Simulation summary

Formula & Symmetry & Case & experiment & Method & Result \\
\hline
CdZnSeS & Pmm2 & - & Cd0.5Zn0.5S0.5Se0.5 (wurtzite, P63mc): band gap = 2.45 eV (film, 300 K, optical transmission) & PBE0+D4 & calculated smallest direct gap 2.549 eV \\
In$_2$Ga$_6$Te$_3$Se$_5$ & P3m1 & at p = 0.5 GPa & - & r²SCAN+D3(BJ) & volume 27.4 Å³/atom \\
AgNiIn$_2$ & Pmm2 & at p = 16 GPa & - & DFT (r2SCAN) & density of states within about 0.2 eV of the Fermi level 0.344 states/eV per atom; mean Fermi velocity 7.937 10⁵ m/s \\
ZnHgS2 & P-4m2 & +1.5% uniaxial strain along [100], other dimensions held & - & DFT-PBEsol & mean distance to the nearest neighbour 2.396 Å; shortest distance from S to its first shell of neighbours 2.345 Å; longest distance from S to its first shell of neighbours 2.544 Å \\